DFT results

formula; space group; case; method; remark; result; experimental value
HfVO4 (hafnium vanadium oxide); Cmmm; -0.8% axial strain in the [100] direction; DFT-PBEsol; -; "DOS within ~0.2 eV of E_F 0.564 states/eV per atom; electron spin polarization in an energy window around E_F 99.99 %; maximum local spin moment 1.014 μ_B; ΔE vs. the undeformed cell 0.718 meV per atom; longitudinal stress in uniaxial tension (+) or compression (−) -2.696 GPa"; -
cubic ZrN; -; -; DFT-PBEsol; -; "DOS within ~0.2 eV of E_F 0.329 states/eV per atom; average electron speed at the Fermi level 10.28 10⁵ m/s"; -
rhombohedral Sb; -; under an applied pressure of 4.5 GPa; DFT-PBEsol; doubtful; DOS within ~0.2 eV of E_F 0.176 states/eV per atom; -
ordered Ge0.9Sn0.1; R3m; -; GFN1-xTB (tight binding); -; "DOS within ~0.2 eV of E_F 0.054 states/eV per atom; isotropic shear modulus μ (Hill approximation) 29.56 GPa; Hill Young's modulus E_H 77.37 GPa; c11 106.8 GPa; c12 48.84 GPa; c13 43.69 GPa"; -
Co2PtNiSi4 (cobalt platinum nickel silicide); Pm; -1.2% axial strain in the [010] direction; DFT-PBEsol; -; "DOS within ~0.2 eV of E_F 0.270 states/eV per atom; ΔE vs. the undeformed cell 0.585 meV per atom; longitudinal stress in uniaxial tension (+) or compression (−) -0.889 GPa"; -
Ag; R-3m; at 4 GPa; SCC-DFTB (tight binding); -; "DOS within ~0.2 eV of E_F 0.341 states/eV per atom; average electron speed at the Fermi level 11.05 10⁵ m/s"; -
Ru-Fe-Ni compound RuFe2Ni; P4/mmm; -; DFT-PBEsol; -; "DOS within ~0.2 eV of E_F 1.215 states/eV per atom; average electron speed at the Fermi level 2.288 10⁵ m/s; electron spin polarization in an energy window around E_F -11.79 %; maximum local spin moment 2.241 μ_B"; -
Pd-Cu-Sn compound PdCu2Sn; P-6m2; -; DFT-PBEsol; -; "DOS within ~0.2 eV of E_F 0.458 states/eV per atom; average electron speed at the Fermi level 7.501 10⁵ m/s"; -
SnBi; I-4m2; +3.6% biaxial strain in the (100) plane; DFT-r2SCAN; -; "DOS within ~0.2 eV of E_F 0.516 states/eV per atom; average electron speed at the Fermi level 11.79 10⁵ m/s; mean biaxial stress (tension positive) 1.688 GPa"; -
TiCrC2; R-3m; -; AM05; -; "DOS within ~0.2 eV of E_F 0.467 states/eV per atom; average electron speed at the Fermi level 2.940 10⁵ m/s"; -
Mn-Fe-Ni compound MnFe3Ni4; P2/m; -1.5% (001) biaxial strain; AM05; -; "DOS within ~0.2 eV of E_F 0.970 states/eV per atom; electron spin polarization in an energy window around E_F 22.64 %; maximum local spin moment 2.414 μ_B"; -
W3TiSi5 (tungsten titanium silicide); Cm; -; LDA (VWN); -; DOS within ~0.2 eV of E_F 0.224 states/eV per atom; -
Cs2CuF6 (cesium copper fluoride); Fm-3m; -; DFT-PBE; -; "DOS within ~0.2 eV of E_F 0.604 states/eV per atom; electron spin polarization in an energy window around E_F 99.99 %; maximum local spin moment 0.482 μ_B"; -
TiMoTe2Se2; P-6m2; -; PBE+D3(BJ); -; DOS within ~0.2 eV of E_F 0.504 states/eV per atom; -
MoHfSe3Te; P3m1; +3% (0001) biaxial strain; SCAN; -; DOS within ~0.2 eV of E_F 0.273 states/eV per atom; -
WO2F; P4/mmm; -; PBE+U; -; "DOS within ~0.2 eV of E_F 0.333 states/eV per atom; average electron speed at the Fermi level 5.944 10⁵ m/s"; -
V; Im-3m; -; DFT-r2SCAN; -; "DOS within ~0.2 eV of E_F 1.673 states/eV per atom; average electron speed at the Fermi level 4.124 10⁵ m/s; direction-averaged ω_p 8.219 eV; direction-averaged ρλ 3.506 10⁻¹⁶ Ω m²"; plasma energy = 5.16 eV (Drude fit by eye to infrared optical constants)
Ni-Bi compound Ni2Bi3; P-3m1; keeping the Ni2In3 lattice; DFT-PBEsol; -; DOS within ~0.2 eV of E_F 0.453 states/eV per atom; -
epsilon-SnAg3; Pmmn; -0.8% axial strain in the [001] direction; r2SCAN+rVV10; -; DOS within ~0.2 eV of E_F 0.270 states/eV per atom; -
SnIn2Te4 (tin indium telluride); -; nanosheet; DFT (LDA); -; DOS within ~0.2 eV of E_F 0.268 states/eV per atom; -
TaTiC2; R-3m; +2.4% uniaxial strain along [1-100]; DFT-PBEsol; -; "DOS within ~0.2 eV of E_F 0.302 states/eV per atom; average electron speed at the Fermi level 6.495 10⁵ m/s"; -
Ru4HfTaSi4; P4/mmm; -; DFT-r2SCAN; -; DOS within ~0.2 eV of E_F 0.473 states/eV per atom; -
Au-Ag-Cu-In compound AuAg2CuIn; R3m; -; DFT-PBEsol; doubtful; DOS within ~0.2 eV of E_F 0.268 states/eV per atom; -
HfCl3; P63/mcm; at 1.5 GPa; revTPSS; doubtful; DOS within ~0.2 eV of E_F 0.348 states/eV per atom; -